{"compound": "low cristobalite (SiO2)", "method": "HSEsol", "calculated smallest direct gap [eV]": 7.362, "experiment": "SiO2 (P42/mnm): optical gap 8.75 eV (single crystal, 290 K, optical absorption threshold)"}
{"compound": "Ge8S3Se4Te", "space_group": "Pm", "method": "rev-vdW-DF2", "shortest distance from Ge to its first shell of neighbours [Å]": 2.437, "longest distance from Ge to its first shell of neighbours [Å]": 2.812}
{"compound": "FeNi2Pt", "space_group": "Pmmm", "method": "DFT-PBE", "density of states within about 0.2 eV of the Fermi level [states/eV per atom]": 1.034, "mean Fermi velocity [10⁵ m/s]": 2.750, "spin polarisation near the Fermi level [%]": -56.10, "largest spin moment on one atom [μB]": 2.868}
{"compound": "TiGeSi", "space_group": "C2/c", "system": "+1% uniaxial strain along [100]", "method": "PET-OMAD-S (machine-learned potential)", "energy relative to the unstrained cell [meV/atom]": 1.104, "uniaxial stress, positive in tension [GPa]": 2.390}